Simulation summary

Calculations on orthorhombic Sr$_2$PbO$_4$ [Pbam] with G₀W₀@r2SCAN yield a least direct gap by G0W0 from r2SCAN of 3.07 eV and an excess of the least direct gap over the band gap by G0W0 from r2SCAN of 0.10 eV. As measured, it has an optical gap of 1.75 eV (roughly, at room temperature, by diffuse reflectance, on a powder).
Calculations on cubic Fe$_{13}$Zn$_3$ [Pm-3m] with r2SCAN yield a shear modulus of 70 GPa and a Young's modulus of 185 GPa.
Calculations on cubic Na$_3$OCl [Pm-3m] with AFQMC on the volume (with the RPA's size correction) yield a bulk modulus by AFQMC of 36.7 GPa, a volume by AFQMC of 17.89 Å³ per atom and a correction by AFQMC to the volume of 0.4 %. Experimentally, Na3OCl (Pm-3m) has a volume of 18.18 Å³/atom (diffraction).
With r2SCANh, we obtain for Li2CeN2 [P-3m1] a computed band gap of 2.4 eV.
Calculations on monoclinic Zr$_4$Zn$_2$O [C2/m] with r2SCAN yield a density of 6.92 g/cm³, an energy above competing phases of 26 meV/atom, a cohesive energy of 5.10 eV/atom and a states at Fermi level of 0.87 per eV per atom.
With r2SCAN+rVV10, we obtain for rhombohedral Sn$_2$O$_3$ [R-3] a bulk modulus of 40 GPa.
With r2SCAN, we obtain for the (110) orthorhombic CaTi$_2$O$_4$ surface [Cmcm] a surface energy of 1.4 J/m².
Calculations on θ-Al2O3 [C2/m] with r2SCAN yield a bulk modulus of 205 GPa. Measurements on Al2O3 (corundum, R-3c) find a bulk modulus of 253 GPa (adiabatic).
With r2SCAN+rVV10, we obtain for monoclinic CoH$_6$C$_4$O$_6$ [P2$_1$/c] a shear modulus of 16 GPa and a Young's modulus of 35 GPa.
With r2SCAN+rVV10, we obtain for the (110) surface of Cs2TlAgF6 [Fm-3m] a surface energy of 0.5 J/m².
With r2SCAN+rVV10, we obtain for monoclinic Rb$_2$InGe$_4$As$_7$ [Cm] a bulk modulus of 23 GPa.
Calculations on tetragonal Na$_2$PdH$_4$ [I4/mmm] with r2SCAN yield an energy of formation of -0.3 eV per atom.
Calculations on the (010) surface of Li4P2O7 [P-1] with r2SCAN yield a surface energy of 0.3 J/m².
With r2SCAN, we obtain for GdFe4B [P6/mmm] a computed band gap of 0.0 eV.
With r2SCAN, we obtain for MnB4 [Im-3m] a density of 3.73 g/cm³, an energy above competing phases of 801 meV/atom, a cohesive energy of 5.03 eV/atom and a states at Fermi level of 0.24 per eV per atom. Experiment gives MnB4 (monoclinic) a density of 4.45 g/cm³ (theoretical density from lattice).
Calculations on orthorhombic CrCoIr$_2$ [Pmmn] with r2SCAN yield a net moment of 0.2 μB per atom.
With r2SCAN, we obtain for anti-Ruddlesden-Popper Ba4Sb2O [I4/mmm] a shear modulus of 23 GPa and a Young's modulus of 57 GPa.
Calculations on hexagonal HfMnGe [P-62m] with r2SCAN yield an energy given off on taking up N2 of 4.50 eV per molecule and a mass that the first step takes up as N2 of 4.6 %.
With HSE06, we obtain for orthorhombic K$_3$CrO$_4$ [Fmm2] (remark: the magnetic order is undecided) a largest atomic moment of 0.77 μB, a magnetisation of 0.00 T and a lead of parallel spins over the best other order of 0.0 meV per magnetic atom.
Calculations on NdTh5 [P4/mmm] with r2SCAN yield an energy of formation of 0.0 eV per atom.
Calculations on GaMoF6 [R-3] with r2SCAN+U yield a bulk modulus of 34 GPa.
With r2SCAN, we obtain for stannite Cu$_2$CdSiTe$_4$ [I-42m] a shear modulus of 24 GPa and a Young's modulus of 62 GPa.
Calculations on monoclinic Li$_3$MnSbO$_6$ [C2] with r2SCAN+U yield a shear modulus of 55 GPa and a Young's modulus of 139 GPa.
With r2SCAN, we obtain for CsCl-type ThSb (remark: the magnetic order is undecided) a largest atomic moment of 0.36 μB, a magnetisation of 0.14 T, a size of the spin polarisation at Fermi level of 1 % and a lead of parallel spins over the best other order of 4 meV per magnetic atom.